ZrTiVN<sub>3</sub> (P3m1, #156)
functional: r²SCAN
length of lattice vector a: 3.067 Å
unit-cell edge length c: 7.421 Å
D<sub>calc</sub>: 6.372 g cm⁻³
⟨d<sub>NN</sub>⟩: 2.136 Å
min. N–1NN distance: 2.103 Å
distance from nitrogen to the furthest atom in its first coordination sphere: 2.252 Å

FeCoPd<sub>6</sub> (P4/mmm, #123), (001)-plane biaxial strain: -2.25%
functional: GGA-PBEsol
length of lattice vector a: 3.724 Å
unit-cell edge length c: 7.854 Å
D<sub>calc</sub>: 11.49 g cm⁻³
⟨d<sub>NN</sub>⟩: 2.633 Å
min. Co–1NN distance: 2.633 Å
distance from cobalt to the furthest atom in its first coordination sphere: 2.702 Å

Rb<sub>2</sub>VBr<sub>5</sub> (I4mm, #107), uniaxial strain ε = -2.4% along [001]
functional: r²SCAN
length of lattice vector a: 7.931 Å
unit-cell edge length c: 9.247 Å
D<sub>calc</sub>: 3.548 g cm⁻³
⟨d<sub>NN</sub>⟩: 2.753 Å
min. V–1NN distance: 2.342 Å
distance from vanadium to the furthest atom in its first coordination sphere: 2.520 Å

V<sub>3</sub>Re<sub>4</sub>Si (Pmmm, #47)
functional: r²SCAN
length of lattice vector a: 3.026 Å
length of lattice vector b: 4.235 Å
unit-cell edge length c: 8.503 Å
D<sub>calc</sub>: 14.11 g cm⁻³
⟨d<sub>NN</sub>⟩: 2.597 Å

Mn<sub>2</sub>CuF<sub>6</sub> (P4<sub>2</sub>/mnm, #136)
functional: PBE+U
length of lattice vector a: 4.844 Å
unit-cell edge length c: 9.951 Å

Sc<sub>4</sub>IrAg<sub>2</sub>Zn (R-3m, #166)
functional: r²SCAN
length of lattice vector a: 4.727 Å
unit-cell edge length c: 23.14 Å
D<sub>calc</sub>: 7.264 g cm⁻³
⟨d<sub>NN</sub>⟩: 2.826 Å
min. Sc–1NN distance: 2.765 Å
distance from scandium to the furthest atom in its first coordination sphere: 3.327 Å

BaCa<sub>2</sub>NP (P4/mmm, #123)
functional: r²SCAN
length of lattice vector a: 4.806 Å
D<sub>calc</sub>: 3.535 g cm⁻³
⟨d<sub>NN</sub>⟩: 2.655 Å
min. Ca–1NN distance: 2.403 Å
distance from calcium to the furthest atom in its first coordination sphere: 2.403 Å

PdSe<sub>2</sub> (palladium diselenide) (Pa-3, #205), at 15 GPa
functional: r²SCAN
length of lattice vector a: 5.988 Å
D<sub>calc</sub>: 8.178 g cm⁻³
⟨d<sub>NN</sub>⟩: 2.421 Å
min. Pd–1NN distance: 2.503 Å
distance from palladium to the furthest atom in its first coordination sphere: 2.503 Å
volumetric change: -11.47 %
experimental value: PdSe2 (distorted pyrite-type orthorhombic, Pbca) at ambient pressure: density 6.77 g/cm³

C4H4TlI3N2 (P-1), -1.5% uniaxial strain along [010]
functional: r2SCAN+D3(BJ)
length of lattice vector a: 7.429 Å
length of lattice vector b: 9.371 Å
unit-cell edge length c: 9.613 Å
D<sub>calc</sub>: 3.836 g cm⁻³
⟨d<sub>NN</sub>⟩: 1.572 Å
min. N–1NN distance: 1.330 Å

MoSi<sub>2</sub> (molybdenum disilicide) (Pnma, #62)
functional: r²SCAN
length of lattice vector a: 6.052 Å
length of lattice vector b: 3.335 Å
unit-cell edge length c: 8.380 Å
D<sub>calc</sub>: 5.973 g cm⁻³
⟨d<sub>NN</sub>⟩: 2.497 Å
experimental value: MoSi2 (C11b, I4/mmm): density 6.3 g/cm³

Sc<sub>4</sub>CdCu<sub>2</sub>Zn (R-3m, #166)
functional: r²SCAN
length of lattice vector a: 4.718 Å
unit-cell edge length c: 23.14 Å
D<sub>calc</sub>: 5.412 g cm⁻³
⟨d<sub>NN</sub>⟩: 2.829 Å
min. Cd–1NN distance: 2.925 Å
distance from cadmium to the furthest atom in its first coordination sphere: 3.320 Å

In<sub>2</sub>AlTeSe<sub>2</sub> (Cm, #8), (001)-plane biaxial strain: -1%
functional: HSE06+D3
length of lattice vector a: 20.75 Å
length of lattice vector b: 3.986 Å
unit-cell edge length c: 9.055 Å
D<sub>calc</sub>: 4.984 g cm⁻³
⟨d<sub>NN</sub>⟩: 2.604 Å
min. In–1NN distance: 2.609 Å

HfSn3S4Se2Te2 (Cm), -1.6% biaxial strain in the (001) plane
functional: r2SCAN+D3(BJ)
length of lattice vector a: 12.43 Å
length of lattice vector b: 7.439 Å
unit-cell edge length c: 9.100 Å
D<sub>calc</sub>: 5.786 g cm⁻³
⟨d<sub>NN</sub>⟩: 2.615 Å
min. Sn–1NN distance: 2.595 Å

SrIrIn (Pnma, #62)
functional: GGA-PBEsol
length of lattice vector a: 7.535 Å
length of lattice vector b: 4.442 Å
unit-cell edge length c: 8.290 Å
D<sub>calc</sub>: 9.448 g cm⁻³
⟨d<sub>NN</sub>⟩: 2.883 Å

orthorhombic antimony(III) sulfide, (100)-plane biaxial strain: -1.5%
functional: r2SCAN+D3(BJ)
length of lattice vector a: 11.60 Å
length of lattice vector b: 3.778 Å
unit-cell edge length c: 10.98 Å
D<sub>calc</sub>: 4.689 g cm⁻³
⟨d<sub>NN</sub>⟩: 2.511 Å
min. S–1NN distance: 2.474 Å
experimental value: Sb2S3 (Pnma): a = 11.33, b = 3.83, c = 11.25 Å (diffraction, on the paper's own axes); unstrained Sb2S3 (black, Pnma): density 4.64 g/cm³ (298 K)

Ni<sub>6</sub>PtGe<sub>4</sub> (P3m1, #156)
functional: GGA-PBEsol
length of lattice vector a: 3.960 Å
unit-cell edge length c: 10.47 Å
D<sub>calc</sub>: 9.785 g cm⁻³
⟨d<sub>NN</sub>⟩: 2.370 Å

Zr2NiS4 (Cm), -3% uniaxial strain along [010]
functional: r²SCAN
length of lattice vector a: 13.40 Å
length of lattice vector b: 3.576 Å
unit-cell edge length c: 6.360 Å
D<sub>calc</sub>: 4.605 g cm⁻³
⟨d<sub>NN</sub>⟩: 2.355 Å
min. Zr–1NN distance: 2.539 Å

CuSnBi (R-3m), at 3 GPa
functional: r²SCAN
length of lattice vector a: 4.389 Å
unit-cell edge length c: 25.23 Å
D<sub>calc</sub>: 9.262 g cm⁻³
⟨d<sub>NN</sub>⟩: 2.719 Å
min. Sn–1NN distance: 2.667 Å
distance from tin to the furthest atom in its first coordination sphere: 2.784 Å

CrRh<sub>2</sub>S<sub>4</sub> (Fd-3m, #227)
functional: GGA-PBEsol
length of lattice vector a: 9.758 Å
D<sub>calc</sub>: 5.520 g cm⁻³
⟨d<sub>NN</sub>⟩: 2.285 Å

ordered Ge<sub>0.2</sub>Si<sub>0.8</sub> (I4<sub>1</sub>/amd, #141)
functional: r²SCAN
length of lattice vector a: 3.878 Å
unit-cell edge length c: 27.41 Å
D<sub>calc</sub>: 2.981 g cm⁻³
⟨d<sub>NN</sub>⟩: 2.367 Å

ordered Zr<sub>2</sub>Te<sub>2.5</sub>S<sub>0.5</sub> (C2/m, #12)
functional: r²SCAN
length of lattice vector a: 17.54 Å
length of lattice vector b: 3.906 Å
unit-cell edge length c: 8.013 Å
D<sub>calc</sub>: 6.409 g cm⁻³
⟨d<sub>NN</sub>⟩: 2.731 Å
angle between the a and c axes of the conventional cell: 102.4 °

RbKPb<sub>2</sub>As<sub>2</sub> (P3m1, #156)
functional: HSE
length of lattice vector a: 4.307 Å
unit-cell edge length c: 12.95 Å
D<sub>calc</sub>: 5.495 g cm⁻³
⟨d<sub>NN</sub>⟩: 2.992 Å

ordered Mg<sub>0.4</sub>Zn<sub>0.6</sub>S (Imm2, #44), uniaxial strain ε = -1% along [010]
functional: HSE
length of lattice vector a: 3.893 Å
length of lattice vector b: 19.36 Å
unit-cell edge length c: 5.547 Å
D<sub>calc</sub>: 3.218 g cm⁻³
⟨d<sub>NN</sub>⟩: 2.363 Å
min. S–1NN distance: 2.347 Å

C<sub>14</sub>H<sub>18</sub>Br<sub>2</sub>I<sub>2</sub>N<sub>2</sub> (P-1, #2)
functional: r²SCAN
remark: doubtful
length of lattice vector a: 7.749 Å
experimental value: a = 7.578, b = 8.261, c = 8.58 Å (single crystal, 120 K, single-crystal X-ray diffraction, on the paper's own axes)

Lu<sub>6</sub>Se<sub>5</sub> (C2/m, #12), (001)-plane biaxial strain: -1.6%
functional: r²SCAN
length of lattice vector a: 6.697 Å
length of lattice vector b: 11.59 Å
unit-cell edge length c: 6.888 Å
D<sub>calc</sub>: 9.524 g cm⁻³
⟨d<sub>NN</sub>⟩: 2.768 Å
min. Lu–1NN distance: 2.760 Å

YTlB<sub>2</sub>O<sub>6</sub> (R-3, #148)
functional: HSE
length of lattice vector a: 4.963 Å
unit-cell edge length c: 16.38 Å
D<sub>calc</sub>: 5.856 g cm⁻³
⟨d<sub>NN</sub>⟩: 1.554 Å

NaLu<sub>2</sub>NbO<sub>6</sub> (R3, #146), ordering with R3 symmetry, 75% of pairs unlike
functional: HSE
length of lattice vector a: 5.527 Å
unit-cell edge length c: 14.85 Å
D<sub>calc</sub>: 7.123 g cm⁻³
⟨d<sub>NN</sub>⟩: 2.067 Å

Bi<sub>8</sub>Te<sub>3</sub> (R-3m, #166), uniaxial strain ε = -3% along [0001]
functional: r2SCAN+D3(BJ)
length of lattice vector a: 4.516 Å
unit-cell edge length c: 64.60 Å
D<sub>calc</sub>: 8.971 g cm⁻³
⟨d<sub>NN</sub>⟩: 3.085 Å
min. Te–1NN distance: 3.084 Å
distance from tellurium to the furthest atom in its first coordination sphere: 3.251 Å

C<sub>13</sub>H<sub>16</sub>Ru (P-1, #2), at 8 GPa
functional: r2SCAN+D3(BJ)
length of lattice vector a: 7.050 Å
length of lattice vector b: 7.554 Å
unit-cell edge length c: 7.875 Å
D<sub>calc</sub>: 2.325 g cm⁻³
⟨d<sub>NN</sub>⟩: 1.124 Å
min. Ru–1NN distance: 2.090 Å
experimental value: C13H16Ru (P-1): a = 7.669, b = 8.274, c = 8.549 Å (single crystal, 100 K, single-crystal X-ray diffraction, on the paper's own axes)

Cs<sub>2</sub>UO<sub>2</sub>Cl<sub>4</sub> (cesium uranyl tetrachloride) (C2/m, #12), (001)-plane biaxial strain: +2.25%
functional: r²SCAN
length of lattice vector a: 12.28 Å
length of lattice vector b: 7.887 Å
unit-cell edge length c: 5.761 Å
D<sub>calc</sub>: 4.107 g cm⁻³
⟨d<sub>NN</sub>⟩: 2.523 Å
experimental value: Cs2UO2Cl4 (C2/m): a = 11.788, b = 7.641, c = 5.769 Å (single crystal, 20 K, single-crystal X-ray diffraction, on the paper's own axes)

LiScZrCoCu<sub>2</sub>Al<sub>3</sub> (Pm, #6)
functional: r²SCAN
length of lattice vector a: 6.336 Å
length of lattice vector b: 3.902 Å
unit-cell edge length c: 6.415 Å
D<sub>calc</sub>: 4.817 g cm⁻³
⟨d<sub>NN</sub>⟩: 2.526 Å
angle between the a and c axes of the conventional cell: 117.0 °

CdI<sub>3</sub> (C2, #5)
functional: r²SCAN
length of lattice vector a: 13.09 Å
length of lattice vector b: 6.929 Å
unit-cell edge length c: 9.321 Å
D<sub>calc</sub>: 4.495 g cm⁻³
⟨d<sub>NN</sub>⟩: 2.835 Å
angle between the a and c axes of the conventional cell: 120.5 °